Simulation summary

GGA-PBEsol gives W2Co3PtNi2 (Pmm2) (-0.75% uniaxial strain along [001]) a volume of 12 Å³ per atom. GGA-PBEsol predicts that CoPtAl2 (R3) has a volume of 13 Å³ per atom. r²SCAN gives CdZnS₂ (#33) a volume of 22 Å³ per atom. MACE-MPA-0 (machine-learned potential) predicts that HfV₈Mo₂W (#156) has a volume of 15 Å³ per atom. HSE06+D3(BJ) gives C₁₀H₈N₂S (#2) (pressure: 4.5 GPa) a volume of 8 Å³ per atom. When C10H8N2S (P-1) at ambient pressure is measured, the volume is 10.49 Å³/atom (120 K, diffraction). GGA-PBEsol gives Ag₂Cu₂AlInGa₂Se₄Te₄ (#5) ((100) in-plane biaxial strain of -1%) a volume of 26 Å³ per atom. GGA-PBEsol gives Ga2AlB2P5 (R3m) (R3m order with 36% unlike pairs) a volume of 17 Å³ per atom. r²SCAN gives Sr₂HFBr₂ (#115) a volume of 22 Å³ per atom. GGA-PBEsol gives beta-MoGe₂ (+3% [100] uniaxial strain) a volume of 15 Å³ per atom. As measured, unstrained MoGe2 (Pnma) has a volume of 15.65 Å³/atom (diffraction). r²SCAN gives Na₆CdSn₂ (#12) a volume of 29 Å³ per atom. GGA-PBEsol gives SrCaO2 (R-3m) (-2% biaxial strain in the (0001) plane) a volume of 15 Å³ per atom. HSE predicts that Zr₂InN MAX phase (-1% [0001] uniaxial strain) has a volume of 17 Å³ per atom. SevenNet-0 (machine-learned potential) gives Ti₃Ni₂AgAl₁₅ (#8) a volume of 16 Å³ per atom. PET-OMAD-S+D3(BJ) (machine-learned potential) gives C₁₀H₈Cl₂F₂N₂Pt (#2) (pressure: 1.5 GPa) a volume of 10 Å³ per atom. As measured, C10H8Cl2F2N2Pt (P-1) at ambient pressure has a volume of 11.95 Å³/atom (150 K, diffraction). r²SCAN gives HgZnSeTe (#1) (ordered, space group P1, 58% unlike pairs) a volume of 29 Å³ per atom. PET-OMAD-S (machine-learned potential) gives WN (#186) a volume of 12 Å³ per atom. In experiments on WN (P-6m2), the volume is 10.23 Å³/atom (diffraction). GGA-PBEsol predicts that HfTaV₂O₈ (#12) has a volume of 11 Å³ per atom. r²SCAN+rVV10 gives Sr₂CdZnO₂S₂ (#156) a volume of 20 Å³ per atom. rVV10 gives C20H28Br2O4 (P21/c) (at 2 GPa) a volume of 8 Å³ per atom. In the lab, C20H28Br2O4 (P21/c) at ambient pressure shows a volume of 9.72 Å³/atom (100 K, diffraction). GGA-PBEsol predicts that Sn₂Ta₂O₇ (#12) has a volume of 14 Å³ per atom. When Sn2Ta2O7 (Fd-3m) is measured, the volume is 13.08 Å³/atom (diffraction). HSE gives tetragonal MoB (-4.5% [001] uniaxial strain) a volume of 10 Å³ per atom. Measurements on unstrained MoB (I41/amd) find a volume of 10.23 Å³/atom (diffraction). r²SCAN+D3(BJ)-ATM gives V3Se (I-42m) a volume of 13 Å³ per atom. WC gives KLiWO₄ (#82) a volume of 19 Å³ per atom. r²SCAN predicts that Ni₂AgS₄ (#10) (pressure: 9 GPa) has a volume of 16 Å³ per atom. AM05 predicts that CdSnMg2Te4 (I-4) has a volume of 37 Å³ per atom. rev-vdW-DF2 predicts that Ga₆Al₂Se₅S₃ (#156) has a volume of 24 Å³ per atom. PET-OMat-S (machine-learned potential) gives MnCoNi2B4 (Pm) a volume of 8 Å³ per atom. HSE06+D3(BJ) predicts that 2H-TaS2 (P63/mmc) (+2.4% uniaxial strain along [1-100]) has a volume of 18 Å³ per atom. Measurements on unstrained TaS2 (P63/mmc) find a volume of 19.18 Å³/atom (diffraction). PET-OMAD-S (machine-learned potential) predicts that BaIn₆Pb₂ (#123) (remark: doubtful: it relaxed to a cell whose proportions differ from the given one's by over 8%) has a volume of 30 Å³ per atom. PET-OMat-S (machine-learned potential) gives HfMn₂Zn₃ (#123) (remark: not the ground state) a volume of 15 Å³ per atom. r²SCAN gives double perovskite Ca₃WO₆ a volume of 13 Å³ per atom. Experimentally, it has a volume of 12.91 Å³/atom (diffraction). PET-OMat-S (machine-learned potential) gives BaCoRh₄P₂ (#71) a volume of 16 Å³ per atom.